Crystal & Symmetry & Case & Theory & Result & measured \\
\hline
CsVOBrCl3 & No. 1 & - & N12-SX & calculated smallest direct gap 2.195 eV & - \\
ordered W0.5Mo0.5O3 & No. 160 & at 2 GPa & DFT-HSE06 & calculated smallest direct gap 3.424 eV & - \\
CaTlO6I & No. 149 & - & r2SCAN+D3(BJ)-ATM & calculated smallest direct gap 2.373 eV & - \\
Sc2InAlN4 & No. 12 & -2.4% axial strain along [100] at fixed cross-section & DFT-HSE06 & calculated smallest direct gap 3.069 eV & - \\
RbBa2TaO5 & Immm & +0.8% biaxial strain in the (010) plane & evGW0@PBEsol & calculated smallest direct gap 4.829 eV & - \\
B4AlP3As2 & R3m & - & DFT-HSE06 & calculated smallest direct gap 2.337 eV & - \\
orthorhombic V2O5 & No. 59 & shear strain of +1.5% between the [010] and [100] directions & revM11 & calculated smallest direct gap 9.565 eV & unstrained V2O5 (Pmmn): smallest direct gap = 2.3 eV (powder, diffuse reflectance) \\
Ca5B3O9F & No. 8 & at 6 GPa & DD-RSH-CAM & calculated smallest direct gap 8.756 eV & - \\
ordered In0.75Al0.25P & No. 156 & - & DFT-HSE06 & calculated smallest direct gap 1.881 eV & In0.75Al0.25P (alloy, P63mc): band gap = 2.05 eV (nanostructure, 300 K, cathodoluminescence) \\
ZnS & No. 186 & +1% uniaxial deformation along [1-100] & CAM-B3LYP & calculated smallest direct gap 5.956 eV & unstrained ZnS (zincblende, F-43m): band gap = 3.68 eV (300 K) \\
Ag2LiSbTe4 & No. 121 & - & DFT-HSE06 & calculated smallest direct gap 0.800 eV; hole mass (harmonic mean over directions) 0.242 m_e & - \\
LaY2LuO6 & No. 156 & (0001) biaxial strain, ε = -1% & DFT-HSE06 & calculated smallest direct gap 5.838 eV; energy relative to the unstrained cell 2.506 meV/atom; mean in-plane stress, positive in tension -2.898 GPa & - \\
orthorhombic perovskite SrZrO3 & No. 62 & shear strain of +2.25% between the [010] and [100] directions & DFT-r2SCAN & calculated smallest direct gap 4.275 eV & - \\
CdGaAsS & No. 160 & - & HSE12 & calculated smallest direct gap 1.703 eV & - \\
In2Al2PSb3 & No. 115 & - & DFT-PBEsol & calculated smallest direct gap 0.410 eV & - \\
In2GaAlSb4 & No. 115 & - & DFT-r2SCAN & calculated smallest direct gap 0.447 eV & - \\
CaGaPO & No. 156 & - & evGW@r2SCAN & calculated smallest direct gap 3.892 eV & - \\
hexagonal perovskite BaNiO3 & - & - & HSE12s & calculated smallest direct gap 3.543 eV & - \\
W2SnS3Se3 & No. 8 & +1.6% equibiaxial strain in (001), other strain components zero & HSE06+D3(BJ) & calculated smallest direct gap 0.917 eV; energy relative to the unstrained cell 7.387 meV/atom; mean in-plane stress, positive in tension 3.599 GPa & - \\
RbZnSb & No. 194 & - & DFT-HSE06 & calculated smallest direct gap 1.115 eV & - \\
AgC2N3 & Pnma & +1% biaxial strain in the (001) plane & B1WC & calculated smallest direct gap 5.060 eV & - \\
K3Ta2PO9 & P-3m1 & - & BLYP & calculated smallest direct gap 2.592 eV & - \\
In2TeS4 & No. 12 & -2.25% equibiaxial strain in (001), other strain components zero & RS-DDH & calculated smallest direct gap 2.164 eV & - \\
Cd5SSeTe3 & R3m & on the lattice of Hg5SSeTe3 & DFT-HSE06 & calculated smallest direct gap 0.990 eV & - \\